First-principles data

When Ge5SSeTe3 (Cm) is calculated with SevenNet-l3i5 (machine-learned potential), the volume is 26.1 Å³/atom.
When wurtzite GaN (P63mc) is calculated with LDA (remark: doubtful: it includes the strain energy of another functional's geometry), the ΔEf is -0.95 eV atom⁻¹. In the lab, it shows a formation enthalpy of -160 kJ/mol, or -0.81 eV/atom (298 K, thermochemical tables).